{"formula": "Ca₂Mg₄PBi₃", "sg": "Cm, monoclinic", "xc": "PET-MAD-S 1.6+D3(BJ) (machine-learned potential)", "bulk modulus [GPa]": 40}
{"formula": "Ta₅Cr₃Al₂C₆", "sg": "P3m1, trigonal", "case": "biaxially strained by +3% in the (0001) plane", "xc": "DFT-PBE", "remark": "doubtful", "magnetic moment [μB/atom]": 0.33}
{"formula": "Mn₂SnTiO₆", "sg": "R3, rhombohedral", "xc": "PBE0", "computed band gap [eV]": 3.00}
{"formula": "GeSe", "sg": "P6₃mc, hexagonal", "xc": "DFT (LDA)", "energy relative to the R3m structure [meV/atom]": 183.7}
{"formula": "NbMoS2Se2", "sg": "P3m1", "xc": "GFN1-xTB (tight binding)", "volume [Å³/atom]": 17.9}
{"formula": "C1b MnPtSn", "xc": "DFT-PBE", "volume [Å³/atom]": 20.5, "measured": "volume 20.47 Å³/atom (diffraction)"}
{"formula": "BiAlH₆", "sg": "Fm3̄m, cubic", "xc": "DFT-PBE", "density of states within about 0.2 eV of the Fermi level [states/eV per atom]": 0.092}
{"formula": "Cu₂O", "sg": "Pn3̄m, cubic", "xc": "PBE+U", "bulk modulus [GPa]": 97, "measured": "bulk modulus 111.96 GPa (298 K, adiabatic)"}
{"formula": "K4AgAuBi2", "sg": "C2/m", "case": "+1% biaxial strain in the (100) plane", "xc": "DFT-PBE", "electron effective mass [m_e]": 0.20}
{"formula": "InAl2As3", "sg": "P3m1", "xc": "PET-MAD-S 1.6 (machine-learned potential)", "volume [Å³/atom]": 24.7}
{"formula": "Fe₂AsBr", "sg": "P3m1, trigonal", "case": "at p = 4 GPa", "xc": "rVV10", "magnetic moment [μB/atom]": 0.00}
{"formula": "TiSnO4", "sg": "P63mc", "xc": "HSE03", "computed smallest direct gap [eV]": 5.429}
{"formula": "Sn2GeSiO8", "sg": "Pmmm", "xc": "vdW-DF-C09", "electron effective mass [m_e]": 0.19}
{"formula": "Eu₂Ru₆Co₉Ga₂", "sg": "R3̄m, rhombohedral", "xc": "PBE+U", "magnetic moment [μB/atom]": 0.14}
{"formula": "LiBiSe₂", "sg": "P4mm, tetragonal", "xc": "GW (G0W0@PBE)", "computed band gap [eV]": 0.57}
{"formula": "PaCl₄", "sg": "I4₁/amd, tetragonal", "case": "at the lattice parameters of PaBr₄", "xc": "DFT-r2SCAN", "magnetic moment [μB/atom]": 0.20}